Calculated properties

Crystal & Symmetry & Case & Functional & Remark & Result & lab value \\
\hline
HfMn6Sn6 & P6/mmm & (10-11) facet & r2SCAN meta-GGA & - & surface energy per unit area 0.94 J/m² & - \\
GaTaV & Imma & - & r2SCAN meta-GGA & - & Nd(EF) for Ta 0.745 per eV per Ta atom & - \\
LuInO3 & P63cm & - & r²SCANh & - & mean atomic volume 13.5 Å3/atom & - \\
CoGa4Th & Cmcm & - & r2SCAN meta-GGA & - & E_f -0.46 eV atom⁻¹ & - \\
Al2Fe3Si3 & P-1 & - & r2SCAN meta-GGA & - & rigidity modulus 132 GPa; Young modulus 321 GPa & shear modulus 102 GPa (polycrystal, 98% dense, ultrasonic sound velocities), Young's modulus 249 GPa (polycrystal, 98% dense, ultrasonic sound velocities) \\
Fe3Pd4 & I4/mmm & - & r2SCAN meta-GGA & - & largest local moment 3.30 Bohr magnetons; μ0M 1.30 T; absolute value of the spin polarization at EF 59 %; energetic preference for ferromagnetism over the lowest-lying alternative ordering 9 meV per magnetic atom & - \\
Au7Pd5 & C2/m & - & r2SCAN meta-GGA & - & mean atomic volume 16.4 Å3/atom & - \\
Ba3ZnO4 & R-3c & (10-14) surface & r2SCAN meta-GGA & - & surface energy per unit area 0.66 J/m² & - \\
SbAsTeSe2 & R3m & - & r²SCAN+rVV10 & - & ρ 5.97 g/cm³; energy above the convex hull of competing phases 6 meV/atom; cohesive energy of the solid 2.92 eV atom⁻¹ & - \\
Zr9Ni11 & I4/m & - & r2SCAN meta-GGA & - & N(EF) divided by the mean N(E) on the emptier side 0.667; avg. density of states g(E) (emptier side) 0.87 per eV per atom & - \\
chalcopyrite MgN2Si & - & - & diffusion Monte Carlo on cohesion (with LDA's fixed nodes) & - & DMC atomization energy per atom 5.318 eV atom⁻¹ & - \\
AlC2V3 & P63/mmc & - & r²SCAN+DMFT at 600 K with a fixed double counting, paramagnetic & - & DMFT-calculated electronic gap of the paramagnet 0.0 eV; m*/m_DFT from DMFT 1.20; DMFT instantaneous local magnetic moment 1.748 Bohr magnetons; DMFT local moment m_loc on long timescales 0.10 Bohr magnetons & - \\
AuLaSn2 & P4/nmm & - & r2SCAN meta-GGA & - & E_f -0.63 eV atom⁻¹ & - \\
Co3FeGe & R-3m & - & r2SCAN meta-GGA & - & mean atomic volume 11.4 Å3/atom & - \\
Al4BaSe7 & Pc & - & r2SCAN meta-GGA & - & rigidity modulus 16 GPa; Young modulus 40 GPa & - \\
Cr2NaS4 & P2/m & double counting: fixed, bands: r2scan, kelvin: 600 & r²SCAN+DMFT at 600 K with a fixed double counting, paramagnetic & - & DMFT-calculated electronic gap of the paramagnet 0.0 eV; largest dynamically screened local magnetic moment along a single axis in the paramagnetic phase (DMFT) 2.81 Bohr magnetons; max. local √⟨m_z²⟩ (DMFT) 3.10 Bohr magnetons & - \\
In2GeTe & I-42d & - & GW (G0W0 from HSE06) & - & calculated band gap 0.49 eV & - \\
O8Sn3Sr2 & P63mc & - & HSE06 hybrid DFT & - & calculated band gap 3.65 eV & - \\
Gd3BiO3 & C2/m & - & r2SCAN meta-GGA & - & magnetic moment per atom 0.00 Bohr magnetons per atom & - \\
Ca2O4V & Pbam & - & r²SCAN+U & the magnetic order is undecided & largest local moment 0.80 Bohr magnetons; μ0M 0.14 T; energetic preference for ferromagnetism over the lowest-lying alternative ordering 0.0 meV per magnetic atom & - \\
spinel CoGa2O4 & - & - & r²SCANh & - & energy gap at the r²SCANh level 2.90 eV; Eg,dir − Eg (r2SCANh) 0.26 eV & optical gap 3.55 eV (single crystal, melt-grown bulk, ellipsometry) \\
Cu4Se4Zr & P2/m & - & HSE06 hybrid DFT & - & calculated band gap 0.40 eV & - \\
cotunnite-type CaH2 & Pnma & - & HSE06 hybrid DFT & - & calculated lowest direct bandgap 4.88 eV & - \\
BeSeO4 & I-4 & (112) surface & r2SCAN meta-GGA & - & surface energy per unit area 0.57 J/m² & - \\